DFT results

We ran SevenNet-l3i5 (machine-learned potential) on Ge2BC2 [I4/mmm] (remark: without LO-TO splitting) and found that its highest phonon wavenumber at q = 0 (without LO–TO splitting) is 1830 cm^-1.

We ran MACE-MPA-0+D3(BJ) (machine-learned potential) on InGa3Se2S2 [P3m1] (+1.5% uniaxial strain along [1-100]) (remark: without LO-TO splitting) and found that its highest phonon wavenumber at q = 0 (without LO–TO splitting) is 308 cm^-1.

We ran PET-OMAD-S (machine-learned potential) on Hf3Nb3C4 [P3m1] (remark: without LO-TO splitting) and found that its highest phonon wavenumber at q = 0 (without LO–TO splitting) is 633 cm^-1.

We ran r²SCAN on AlH3 (aluminum trihydride) [R-3c] (remark: without LO-TO splitting) and found that its highest phonon wavenumber at q = 0 (without LO–TO splitting) is 2072 cm^-1.

When BeCd2HgS4 [Pmm2] is calculated with PBEsol (remark: without LO-TO splitting), the highest phonon wavenumber at q = 0 (without LO–TO splitting) is 522 cm^-1.

We ran PBEsol on K2AuAs [Cmcm] (-2% biaxial strain in the (001) plane) (remark: without LO-TO splitting) and found that its highest phonon wavenumber at q = 0 (without LO–TO splitting) is 220 cm^-1.

When CoPt3AgCd3 [P4mm] is calculated with PET-OMat-S (machine-learned potential) (remark: without LO-TO splitting), the highest phonon wavenumber at q = 0 (without LO–TO splitting) is 174 cm^-1.

We ran MACE-MPA-0 (machine-learned potential) on LuAl2BO6 [R32] (remark: without LO-TO splitting) and found that its highest phonon wavenumber at q = 0 (without LO–TO splitting) is 887 cm^-1.

When Hg2ZnS2Se [P3m1] is calculated with Stillinger-Weber (force field) (remark: without LO-TO splitting), the highest phonon wavenumber at q = 0 (without LO–TO splitting) is 420 cm^-1.

When KTaO3 (potassium metatantalate) [Pm-3m] (+1.6% biaxial strain in the (111) plane) is calculated with PBEsol (remark: without LO-TO splitting), the highest phonon wavenumber at q = 0 (without LO–TO splitting) is 515 cm^-1. In experiments on unstrained KTaO3 (Pm-3m), the highest zone-centre phonon is 546 cm⁻¹ (single crystal, 300 K, hyper-Raman scattering).

We ran MACE-MPA-0 (machine-learned potential) on MgCuO2 [Cm] (remark: without LO-TO splitting) and found that its highest phonon wavenumber at q = 0 (without LO–TO splitting) is 540 cm^-1.

We ran MACE-MPA-0+D3(BJ) (machine-learned potential) on 1T-stannic selenide [P-3m1] (-1.5% biaxial strain in the (0001) plane) (remark: without LO-TO splitting) and found that its highest phonon wavenumber at q = 0 (without LO–TO splitting) is 219 cm^-1.

When KLuZr2O6 [Pmm2] is calculated with MACE-MPA-0 (machine-learned potential) (remark: without LO-TO splitting), the highest phonon wavenumber at q = 0 (without LO–TO splitting) is 721 cm^-1.

When Li2VGaO4 [P2/m] is calculated with SevenNet-0 (machine-learned potential) (remark: without LO-TO splitting), the highest phonon wavenumber at q = 0 (without LO–TO splitting) is 531 cm^-1.

We ran PET-OMAD-S (machine-learned potential) on GaAlNAs [P3m1] (on the lattice of GaAlNP) (remark: without LO-TO splitting) and found that its highest phonon wavenumber at q = 0 (without LO–TO splitting) is 699 cm^-1.

We ran MACE-MPA-0 (machine-learned potential) on B2 ruthenium monoaluminide [Pm-3m] (+2.4% biaxial strain in the (001) plane, other dimensions held) (remark: without LO-TO splitting) and found that its highest phonon wavenumber at q = 0 (without LO–TO splitting) is 258 cm^-1.